Calculated properties

Zn2Sn2SbP3 (space group No. 5) by r2SCAN+rVV10 => cell volume per atom 24 Å³ per atom
intermetallic CaTaPd6 (space group No. 123) by DFT-r2SCAN => cell volume per atom 16 Å³ per atom
calcium zinc tin oxide (Ca7ZnSn16O40) (space group No. 42) by DFT-HSE06 => cell volume per atom 14 Å³ per atom
zinc tantalum tungsten oxide (Zn7Ta8WO28) (space group No. 1) by DFT-r2SCAN => cell volume per atom 12 Å³ per atom
lithium calcium silicide (LiCa2Si3) (space group No. 58) by DFT-r2SCAN => cell volume per atom 22 Å³ per atom; vs expt.: volume 21.59 Å³/atom (diffraction)
Sr(N3)Cl (space group No. 11) by DFT-r2SCAN => cell volume per atom 17 Å³ per atom
calcium ruthenium phosphide (CaRu6P4) (space group No. 187) by DFT-r2SCAN => cell volume per atom 14 Å³ per atom
Ag2ZnSiTe4 (space group No. 121) by HSE06+D3 => cell volume per atom 29 Å³ per atom
SrHf2N3 (space group P-3m1) by DFT-r2SCAN => cell volume per atom 13 Å³ per atom
NiAs-type CrSb by DFT-r2SCAN => cell volume per atom 21 Å³ per atom; vs expt.: volume 19.88 Å³/atom (diffraction)
perovskite PrGaO3 by DFT-r2SCAN => cell volume per atom 12 Å³ per atom
ZnAl2Se2S2 (space group C2) by DFT-r2SCAN => cell volume per atom 23 Å³ per atom
silver cadmium indium selenide (AgCdInSe3) (space group No. 8) by r2SCAN+rVV10 => cell volume per atom 28 Å³ per atom
bismuth scandium selenide (BiScSe3) (space group No. 62) by r2SCANh => cell volume per atom 27 Å³ per atom
gadolinium manganese oxide (GdMnO4) (space group No. 141) by DFT-r2SCAN => cell volume per atom 13 Å³ per atom
manganese aluminum silicide (MnAl2Si) (space group No. 14) by DFT-r2SCAN => cell volume per atom 15 Å³ per atom